Calculated properties

AlFeMn6O2 (space group Fm-3m)
functional: DFT-PBEsol
V/N: 11.3 Å3/atom

hexagonal O3W (space group P6/mmm), +1% biaxial strain in the (11-20) plane
functional: PET-OMat-S (machine-learned potential)
V/N: 15.9 Å3/atom
experiment: unstrained O3W (P6/mmm): volume 14.99 Å³/atom (diffraction)

CaCoH6Na (space group F-43m)
functional: DFT-HSE06
calculated density: 2.523 g cm⁻³
mean NN distance: 1.742 Å
lattice constant a: 6.959 Å
Ca-site bond length averaged over the 12 nearest neighbours: 2.469 Å

Hf (space group R-3m)
functional: DFT-r2SCAN
density of electronic states g(E) within roughly 0.2 eV on either side of the Fermi level: 0.916 states/eV per atom
⟨vF⟩: 3.976 10⁵ m/s